| Compound | Space group | System | Functional | Remark | Result | experiment |
|---|---|---|---|---|---|---|
| GeBiTe3 | No. 11 | - | rVV10 | - | softest optical mode frequency at q = 0 (negative if unstable) 31.52 cm-1 | - |
| Na4MgGe2Se6 | No. 5 | Ca_{Na} defect (site 4 of 4), 1 out of 8 | hybrid DFT (HSE06) | - | calculated largest energy gap near the Fermi level 2.366 eV; calculated E_gap (HOMO-LUMO) 0.000 eV | undoped Na4MgGe2Se6 (C2): band gap = 2.53 eV |
| PtCoO2 delafossite | - | In_{Co} defect, 1 out of 7 | DFT (r2SCAN) | - | substitutional energy 0.8 eV | - |
| YBi3C6N12 | No. 146 | - | CAM-B3LYP | - | calculated E_gap 5.9 eV | - |
| FeCoSi | Pnma | - | PBEsol+DMFT | - | maximum long-time d-shell magnetic moment in the paramagnetic phase 0.759 μB; max. instantaneous d moment 1.845 μB | - |
| ScHfIrPd | F-43m | (110) surface, 4.6 Å film | DFT (r2SCAN) | - | mean nearest-neighbor separation 2.627 angstrom; slab thickness between the outermost nuclei 2.537 angstrom; shortest interatomic contact 2.586 angstrom | - |
| NbWSi3C5 | P3m1 | - | DFT-PBEsol | - | unit-cell edge length a 3.133 angstrom; c-axis lattice parameter 13.52 angstrom | - |
| Rb2TcCl6 | No. 225 | S_{Cl} defect, 1 out of 24 | DFT-PBEsol | - | density of states within about 0.4 eV of the Fermi energy 0.752 states/eV per atom | - |
| HFeO2 | No. 1 | - | rev-vdW-DF2+U | - | largest on-site spin moment 4.227 μB | HFeO2 (Pnma): ordered moment = 4.45 μB (powder, for Fe, neutron diffraction) |
| Mg5Ni | No. 189 | Pt_{Ni} defect, 1 out of 6 | hybrid DFT (HSE06) | - | substitutional energy -2.2 eV | - |
| NaBa3RuO6 | R-3c | Cs substituting for Ba, 1 in 12 | DFT-PBEsol | not the ground state | total spin moment m_s of the cell 11 μB; largest on-site spin moment 1.481 μB | - |
| CaPtPdGa2 | No. 119 | Ge_{Ga} defect, 1 out of 10 | DFT-PBEsol | - | density of states within about 0.4 eV of the Fermi energy 0.438 states/eV per atom | - |
| Sc4Rh2PdZn | No. 166 | Ti_{Sc} defect (next to 1 Pd, 4 Rh and 3 Zn), 1 out of 16 | DFT-PBEsol | - | substitutional energy 0.6 eV | - |
| Zr5Co2Ga | I4/mcm | - | optB88-vdW | - | density of states within about 0.4 eV of the Fermi energy 1.190 states/eV per atom | - |
| LaPdSn | No. 157 | neutral Vac_{Pd} defect (next to 3 La and 6 Sn), pure-element reservoirs, 27-atom supercell | TM | doubtful: it includes the strain energy of another functional's geometry | formation enthalpy 2.1 eV | - |
| (100) Pb4SnSSe4 surface | No. 87 | film 9.5 angstroms in thickness | hybrid DFT (HSE06) | - | electron affinity χ 3.5 eV | - |
| YAP (YAlO3) | - | (001) surface, film 5.2 angstroms in thickness | DFT-PBEsol | - | γ_surf 1.5 J/m^2 | - |
| Hf2Cr3Mn | No. 166 | neutral Vac_{Cr} defect, simulation box of 24 atoms | DFT (r2SCAN) | - | mean outward relaxation of the nearest neighbours around the defect -0.034 angstrom; greatest distance moved by any host atom 0.077 angstrom | - |
| (110) V2Al3 surface | No. 83 | film 8.5 angstroms in thickness | hybrid DFT (HSE06) | - | WF 4.0 eV | - |
| Mg3Y3PtSi2 | P31m | As substituting for Si, 1 in 12 | DFT (LDA) | - | density of states within about 0.4 eV of the Fermi energy 0.394 states/eV per atom | - |
| (001) Cd3O2Cl2 surface | No. 14 | film 8.9 angstroms in thickness | DFT-PBEsol | - | electron affinity χ 4.8 eV | - |
| PbCdSnTe3 | Imm2 | (100) surface, 8.8 Å film | DFT-PBEsol | - | electron affinity χ 4.5 eV | - |
| ZrTi4Ir | No. 12 | - | PET-OMat-S (machine-learned potential) | - | bulk modulus K 122 GPa | - |
| (100) Ni3Al surface | No. 59 | film 8.1 angstroms in thickness | DFT (r2SCAN) | - | mean nearest-neighbor separation 2.441 angstrom; slab thickness between the outermost nuclei 6.109 angstrom; shortest interatomic contact 2.423 angstrom | - |